Computed values

Compound	Symmetry	Case	Method	Remark	Result	measured
PbCd3S4	Cm	-	PBEsol+D3(BJ)	doubtful: it includes the strain energy of another functional's geometry	energy relative to the Pm order -4.087 meV/atom	-
ScInGaAlAs4	Pm	-	PET-OMAD-S (machine-learned potential)	-	volume 25.3 Å³ per atom	-
PtAg	R-3m	-	PET-MAD-S 1.6 (machine-learned potential)	-	volume 16.1 Å³ per atom	-
ordered Mg0.4Hg0.6S0.8Se0.2	I-4m2	-	PBE0	-	calculated smallest direct gap 2.079 eV	-
MgCoC4N4Se4	I-4	-	MACE-MPA-0 (machine-learned potential)	-	formation energy 0.10 eV per atom	-
Sr2CoWO6	I4/m	-	PBEsol	-	density of states within about 0.2 eV of the Fermi level 0.460 states/eV per atom; spin polarisation near the Fermi level -99.07 %; largest spin moment on one atom 2.579 μB	Sr2CoWO6 (P21/c): ordered moment = 2.35 μB (powder, for Co, 4 K, neutron diffraction)
CdGa3	Cmmm	ε_[010] = -1%, uniaxial	BEEF-vdW	-	volume 20.9 Å³ per atom	-
LuScGe2O7	C2	-	HSE06	-	calculated smallest direct gap 5.896 eV; hole mass (harmonic mean over directions) 2.058 m_e	-
Ba2MnTeO6	P4/mmm	-	MACE-MPA-0 (machine-learned potential)	-	elastic constant C44 59.61 GPa; Poisson's ratio (Hill average) 0.242; longitudinal speed of sound in a polycrystal 5.372 km/s; transverse speed of sound in a polycrystal 3.135 km/s; elastic Debye temperature 421.7 K	-
Co4CN	Fdd2	-	SG4	-	density of states within about 0.4 eV of the Fermi level 0.929 states/eV per atom	-
ordered KBr0.5I0.5	P4/mmm	-	vdW-DF3-opt2	-	bulk modulus 15 GPa	-
SrHg2Sn2	P2_1/m	-	LDA	-	volume 26.0 Å³ per atom	-
ordered PdGeTe0.5Se0.5	P2_1	-	PET-OMat-S (machine-learned potential)	-	shear modulus (Hill average) 29.80 GPa; Young's modulus (Hill average) 80.61 GPa; Poisson's ratio (Hill average) 0.352; longitudinal speed of sound in a polycrystal 4.137 km/s; transverse speed of sound in a polycrystal 1.974 km/s; elastic Debye temperature 241.8 K	-
CaHgPH	P6_3mc	-	PBEsol	-	hole mass (harmonic mean over directions) 0.388 m_e	-
NiPtBi3	P2_1/m	pressurized to 4 GPa	r2SCAN	-	calculated band gap 0.00 eV	-
Ti10Mn8FeRu	I4/mmm	-	PBEsol	-	volume 12.9 Å³ per atom	-
PtCoNi	P3m1	-	PBEsol+SOC	-	net magnetic moment 0.92 μB per atom	-
La2Fe2CoPtB4	C222	ε_[001] = -0.75%, uniaxial	r2SCAN	-	volume 14.0 Å³ per atom	-
W3Ge4	I4/mmm	-	HSE06	-	volume 15.0 Å³ per atom	-
CS2	R-3c	pressurized to 1 GPa	BEEF-vdW	-	calculated band gap 3.03 eV	-
ordered Mg0.5Zn0.5SnAs2	Ama2	-	MS-PBEl	doubtful: it includes the strain energy of another functional's geometry	formation energy -0.22 eV per atom	-
ordered Zn0.25Cd0.75S	I-42m	-	PET-OMat-S (machine-learned potential)	-	volume 24.5 Å³ per atom	-
W7Rh6	R-3m	-	r2SCAN	-	volume 15.1 Å³ per atom	-
TiW6Al	R-3m	-	PET-OMat-S (machine-learned potential)	without LO-TO splitting	highest zone-center phonon frequency 308 cm⁻¹	-